First-principles data

formula & space group & system & functional & remark & result & experiment \\
\hline
Cu2Sb & P6_3/mmc & - & MACE-MPA-0 (machine-learned potential) & - & ΔH_f 0.17 eV per atom & Cu2Sb (P4/nmm): formation enthalpy = -2.74 kcal/mol, or -0.0396 eV/atom (298 K) \\
HfMoCN & Pmn21 & - & DFT-r2SCAN & - & average volume per atom 11.5 Å³/atom & - \\
FeNi4 & Immm & (100) in-plane biaxial strain of -1.5% & WC & - & net spin moment 1.04 μB per atom & unstrained Fe0.2Ni0.8 (alloy, Fm-3m): saturation moment per atom = 1.06 μB (magnetization below 5 K) \\
MgO2 & Pa-3 & -1.5% biaxial strain in the (001) plane & LAK & - & calculated energy band gap 4.78 eV & MgO2 (Pa-3): optical gap = 4.41 eV (nanostructure, UV-Vis absorption) \\
SrMgO2 & P3121 & - & DFT-PBEsol & without LO-TO splitting & highest Γ-point phonon frequency 640 cm^-1 & - \\
ordered GaP0.75Sb0.25 & Amm2 & - & GFN1-xTB (tight binding) & - & lowest Γ-point phonon frequency excluding acoustic modes (imaginary reported as negative) 35.85 cm^-1 & - \\
NbRuSi & P-6m2 & under biaxial strain of +3% in the (10-10) plane, other dimensions fixed & DFT-HSE06 & - & lowest Γ-point phonon frequency excluding acoustic modes (imaginary reported as negative) 117.1 cm^-1 & - \\
ScPt2Cu & I4/mmm & - & DFT-PBEsol & without LO-TO splitting & highest Γ-point phonon frequency 250 cm^-1 & - \\
orthorhombic LaYO3 & Pnma & at 3 GPa & DFT-HSE06 & - & calculated minimum direct energy gap 6.365 eV & - \\
Cu2CdSiSeTe3 & Cm & under uniaxial strain of -3% in the [100] direction, other dimensions fixed & evGW0@r²SCAN & - & calculated minimum direct energy gap 1.058 eV & - \\
BaZnNiGa & R3m & - & r²SCAN+rVV10 & - & ρλ figure of merit for basal-plane transport 12.38 10⁻¹⁶ Ω m²; c-axis resistivity scaling figure of merit (ρ_0λ) 43.59 10⁻¹⁶ Ω m² & - \\
Ba2GeO4 & I4/mmm & - & r²SCAN+D3(BJ)-ATM & - & calculated energy band gap 3.18 eV & - \\
NaSnAs & P6_3mc & - & PET-MAD-S 1.6+D3(BJ) (machine-learned potential) & - & average volume per atom 26.2 Å³/atom & - \\
MgYNO & Pmc2_1 & - & DFT-HSE06 & - & average volume per atom 14.3 Å³/atom & - \\
V3SnC2 & P6_3/mmc & using the V3AlC2 cell parameters & optB86b-vdW & - & calculated energy band gap 0.00 eV & - \\
Rb2OsO2F4 & C2/m & +0.75% shear deformation between [010] and [100] & DFT-PBEsol & without LO-TO splitting & highest Γ-point phonon frequency 934 cm^-1 & - \\
Ru2GaAl & Fm-3m & - & DFT (LDA) & - & lowest Γ-point phonon frequency excluding acoustic modes (imaginary reported as negative) 174.9 cm^-1 & - \\
Th3P4-type Hf3N4 & - & under uniaxial strain of -3% in the [110] direction & DFT-PBEsol & - & average volume per atom 10.4 Å³/atom & unstrained Hf3N4 (I-43d): volume = 10.75 Å³/atom (diffraction) \\
KAgTe & P-6m2 & - & PET-OMAD-S (machine-learned potential) & - & C44 7.84 GPa; Poisson's ratio (Voigt–Reuss–Hill average) 0.274; polycrystalline P-wave velocity 3.031 km/s; aggregate shear-wave velocity V_S 1.690 km/s; elastic-constant Debye temperature T_D 177.3 K & - \\
MgWSe4 & P2/c & - & DFT-HSE06 & - & average volume per atom 23.6 Å³/atom & - \\
BaAlP2O8 & P-3m1 & - & SCAN+rVV10 & - & DOS near E_F (about ±0.4 eV) 0.488 states/eV per atom & - \\
Sr4PbS5 & I4/m & - & mBEEF & - & average volume per atom 27.8 Å³/atom & - \\
ordered Zn0.75Cd0.25O & P-43m & - & DFT-PBEsol & - & calculated energy band gap 0.23 eV & Zn0.75Cd0.25O (alloy, P63mc): band gap = 2.46 eV (film, near-band-edge luminescence) \\
B1 PbSe & - & - & DFT (LDA) & - & average volume per atom 27.5 Å³/atom & volume = 28.67 Å³/atom (298 K, diffraction) \\
Ta5V3W2Ru2 & I4mm & - & DFT (LDA) & - & DOS near E_F (about ±0.4 eV) 0.681 states/eV per atom & - \\
TaNiCu2 & P4/mmm & - & HISS & - & calculated energy band gap 0.00 eV & - \\
ZnBeSe2 & I-42d & +3% shear deformation between [110] and [001] & DD-r²SCANH & - & calculated energy band gap 3.98 eV & - \\
LaAuTe2 & C2/m & - & DFT (LDA) & - & average volume per atom 30.9 Å³/atom & - \\
Ti4V2CN & P-3m1 & - & DFT-r2SCAN & - & lattice parameter a 2.932 Å; c lattice constant 13.97 Å; density 5.099 g/cc; average nearest-neighbor distance ⟨d_NN⟩ 2.268 Å & - \\
Sr2MnSeO6 & I4/m & - & DFT-HSE06 & not the ground state & DOS near E_F (about ±0.2 eV) 0.029 states/eV per atom; spin polarisation in the vicinity of the Fermi level 99.40 %; highest spin moment of any atom 2.962 μB & - \\
SnPbSi2O8 & Cmm2 & - & DFT-HSE06 & - & calculated energy band gap 2.48 eV & - \\
V4Rh4Zn3In & I4mm & - & PET-MAD-S 1.6 (machine-learned potential) & - & average volume per atom 14.2 Å³/atom & - \\